When HfTa<sub>2</sub>MoC<sub>3</sub> (11-20) (R3m, no. 160) (slab thickness = 6.2 Å) is calculated with GGA-PBEsol, the theoretical band gap is 0.0 eV.

When ordered Mg<sub>0.25</sub>Hg<sub>0.75</sub>S<sub>0.25</sub>Te<sub>0.75</sub> (Cm, no. 8) is calculated with SCAN, the theoretical band gap is 0.0 eV.

When LaYNb<sub>2</sub>O<sub>8</sub> (I-4, no. 82) is calculated with HSE, the theoretical band gap is 5.7 eV.

When Sc<sub>5</sub>ZrN<sub>6</sub> (010) (C2/m, no. 12) (slab thickness = 4.8 Å) is calculated with GGA-PBEsol, the theoretical band gap is 0.0 eV.

We ran HSE on ordered Ta<sub>0.5</sub>Nb<sub>0.5</sub>Ge<sub>2</sub> (010) (C2/m, no. 12) (slab thickness = 10.1 Å) and found that its theoretical band gap is 0.0 eV.

We ran r²SCAN on a (110) slab of Ti<sub>4</sub>CuZn (~10 Å thick, outermost Cu replaced by Ag) and found that its theoretical band gap is 0.0 eV.

When a (0001) slab of Fe<sub>2</sub>Co<sub>2</sub>Ge (approximately 12 Å thick, indexed in the ordered unit cell, with Mn on the outermost Fe sites) is calculated with HSE, the theoretical band gap is 0.0 eV.

We ran PBEsol+D3(BJ) on ordered Ga<sub>0.5</sub>Al<sub>0.5</sub>Se<sub>0.5</sub>S<sub>0.5</sub> (P3m1, no. 156) and found that its theoretical band gap is 1.4 eV.

We ran HSE on the (100) surface of TiAl5 (Cmmm) (7.9 Å film) and found that its theoretical band gap is 0.0 eV.

We ran HSE on Mg<sub>4</sub>CuGa (001) (C2/c, no. 15) (slab thickness = 4.8 Å) and found that its theoretical band gap is 0.0 eV.

When the (100) surface of Ca2CuFeO3Se (P4/nmm) (3.8 Å film) is calculated with GGA-PBEsol, the theoretical band gap is 0.0 eV.

We ran DD-r²SCANH on Cs<sub>4</sub>AuBr<sub>3</sub> (Cmmm, no. 65) and found that its theoretical band gap is 5.3 eV.

We ran HSE on Sr<sub>2</sub>GdO<sub>4</sub> (Pbam, no. 55) (remark: doubtful) and found that its theoretical band gap is 0.4 eV.

When Cd2Al8As7PS2 (Pm) is calculated with PBEsol+D3(BJ), the theoretical band gap is 1.4 eV.

We ran r²SCAN on Y<sub>2</sub>GeAs (Cmcm, no. 63) and found that its theoretical band gap is 0.0 eV.

When ordered Zn<sub>0.5</sub>Cd<sub>0.5</sub>S<sub>0.25</sub>Se<sub>0.25</sub>Te<sub>0.5</sub> (P-4, no. 81) is calculated with GGA-PBEsol, the theoretical band gap is 0.9 eV.

When Zr<sub>4</sub>NbN<sub>4</sub> (100) (I4/m, no. 87) (slab thickness = 10.6 Å) is calculated with HSE, the theoretical band gap is 0.0 eV.

When Y<sub>3</sub>PdAg<sub>2</sub> (11-20) (P-3m1, no. 164) (slab thickness = 10.0 Å) is calculated with HSE, the theoretical band gap is 0.0 eV.

We ran HSE12s on the (110) surface of MgAgP (F-43m) (4.3 Å film) and found that its theoretical band gap is 1.1 eV.

We ran GGA-PBEsol on beta-polonium (11-20) (slab thickness = 11.9 Å) and found that its theoretical band gap is 0.0 eV. In experiments on bulk Po (β, simple rhombohedral, R-3m), the band gap is 0 eV (metallic, no gap).

We ran HSEsol on W<sub>2</sub>Rh<sub>3</sub>Zn (110) (P4/mmm, no. 123) (slab thickness = 7.8 Å) and found that its theoretical band gap is 0.0 eV.

We ran r²SCAN on ordered In<sub>0.8</sub>Ga<sub>0.2</sub>As (I4/m, no. 87) and found that its theoretical band gap is 0.0 eV. Measurements on In0.8Ga0.2As (alloy, zinc blende, F-43m) find a band gap of 0.55 eV (film, 77 K, photoluminescence).

We ran GGA-PBEsol on Mg<sub>6</sub>In<sub>2</sub>Ga (10-10) (P-62m, no. 189) (slab thickness = 13.9 Å) and found that its theoretical band gap is 0.0 eV.

When BaScAuTe<sub>3</sub> (P2<sub>1</sub>/m, no. 11) is calculated with LAK, the theoretical band gap is 0.4 eV.